Formula, Space group, Case, Functional, Calculated smallest direct gap [eV], measured
ScSbSe₂Te, -, "two-dimensional (2D) nanosheet, in-plane εxx = εyy = +1%", RPBE, 1.322, -
SrCdF₄, R3̄m, at 4 GPa, PBE0@PBE, 7.641, -
alpha-titanium nitride bromide, -, +1.5% equibiaxial strain in (001), HSEsol, 1.393, -
hexagonal gallium monophosphide, -, [11̄00] axis strained uniaxially by +1%, WC, 1.178, "GaP (P63mc): band gap = 2.19 eV (nanostructure, film, 10 K, photoluminescence excitation)"
Zn2CdHgTe4, P-42m, -, PBE, 0.299, -
dilithium oxide, Fm3̄m, +3.6% equibiaxial strain in (110), GW (G₀W₀@PBE), 7.260, -
rorisite (CaFCl), -, at 5 GPa, GW (G₀W₀@PBE), 8.798, -
rock salt magnesium monoxide, -, at 10 GPa, GW (G₀W₀@PBE), 7.873, "MgO (rocksalt, Fm-3m) at ambient pressure: band gap = 7.5 eV (direct)"
low quartz (silicon(IV) oxide), -, [11̄00] axis strained uniaxially by +3%, GW (G₀W₀@PBE), 8.979, "unstrained SiO2 (P42/mnm): optical gap = 8.75 eV (single crystal, 290 K, optical absorption threshold)"
GaAlO₃, Cm, -0.5% equibiaxial strain in (001), PBE, 3.171, "GaAlO3 (alloy, R-3c): band gap = 6.45 eV (film, XPS energy-loss onset)"
La₂YAl₃O₉, P4/mmm, +0.75% equibiaxial strain in (001), PBEsol, 3.358, -
1T-HfSe2, P-3m1, -, HSE06, 2.171, "smallest direct gap = 2.02 eV (1T, reflectivity)"